Computed values

formula  space group  case  theory  remark  result  expt.
HfN₃Zr₂  Immm  O_N defect (site 1 of 2), 6.67% O  PBEsol  -  density of states within about 0.4 eV of the Fermi energy 0.328 states/eV per atom  -
chalcopyrite MgN₂Si(110) surface  -  4.9 Å film  PBEsol  -  electron affinity χ 3.03 eV  -
Al₃NPSb(010) surface  Cm  5.4 Å film  r2SCAN+D3(BJ)  -  calculated band gap 0.65 eV  -
Co₂Fe₂Mn₂PdPt  R3m  -  MACE-MPA-0 (machine-learned potential)  -  arithmetic mean of the Voigt and Reuss shear moduli 57.52 GPa; Young's modulus (Voigt–Reuss–Hill average) 151.4 GPa; C11 227.8 GPa; C12 82.78 GPa; C13 84.79 GPa; C33 277.5 GPa  -
HINaRb(110) surface  P4mm  12.3 Å film  PBE+D3(BJ)  -  electron affinity χ 1.55 eV  -
B1 NSc(110) surface  -  11.2 Å film  r²SCAN  -  electron affinity χ 3.08 eV  -
HfS₃SeSn  Cm  2D sheet, 2 layers  PBE+D3(BJ)  doubtful  ionization energy 6.40 eV  -
GaInO₃ II(101̄0) surface  -  5.7 Å film  PBEsol  -  ionization energy 6.33 eV  -
AlIn₂Sb₃(100) surface  I4̄m2  9.1 Å film  MACE-MPA-0 (machine-learned potential)  -  surface energy 0.42 J m⁻²  -
ordered Ge₀.₅Si₂.₅N₄  Pm  V_N× defect (site 8 of 8), 28-atom cell, from the pure elements  PET-OMat-S (machine-learned potential)  -  E_form 4.87 eV  -
CdAsO3  -  sheet  PBEsol  -  ionization energy 7.30 eV  -
ordered CdS₀.₂₅Se₀.₇₅  P3m1  Te_Se defect (site 2 of 3), 1 in 12  HSE06@PBE  -  calculated widest gap in the density of states around EF 1.292 eV; calculated HOMO-LUMO gap 1.292 eV  -
cubic O₃W  -  -  PET-OMAD-S (machine-learned potential)  -  V/N 13.8 A^3/atom  O3W (P21/c): volume 13.24 Å³/atom (diffraction)
BN  -  2D sheet, under +1.6% of biaxial strain in its plane  PBEsol  -  electron affinity χ 1.43 eV  -
MnW  Cmmm  -  PBEsol  -  net magnetization 0.62 Bohr magnetons per atom  -
C₅Ge₃Si₅Sn₃  Pm  -  MACE-MPA-0 (machine-learned potential)  -  bulk elastic modulus 105 GPa  -
AgCu₂Sn(001) surface  Cmcm  11.0 Å film  r²SCAN  -  vacuum work function 4.50 eV  -
Sr2HfTiO6  I4/m  F substituting for O (6-fold site), 1 in 18  SevenNet-0+D3(BJ) (machine-learned potential)  -  energy of substitution 0.18 eV  -
Cd₂Ga₃InO₈  R3̄m  -  SevenNet-l3i5 (machine-learned potential)  -  bulk elastic modulus 149 GPa  -
Ta2NbSi6  C222  neutral Ta vacancy, 36-atom cell  PBEsol  -  density of states within about 0.4 eV of the Fermi energy 0.296 states/eV per atom  -
NiSi  -  (001)-oriented slab, about 11 Å thick, with Ge for the outermost Si  LDA  -  density of states within about 0.2 eV of the Fermi energy 0.407 states/eV per atom  -
Mg3CdZn2O6  Pm  neutral Zn vacancy (site 2 of 2), 24-atom cell  revTPSS  -  net spin magnetization integrated over the cell 1.999 μ_B; largest on-site spin moment 0.408 μ_B  -
Ge2N2O  Cmc21  -  PBE0@PBE  -  calculated band gap 5.03 eV  -
As₂Be₂Ca  P3̄m1  V_As× defect, 45-atom cell, from the pure elements  r²SCAN  -  E_form 4.18 eV  -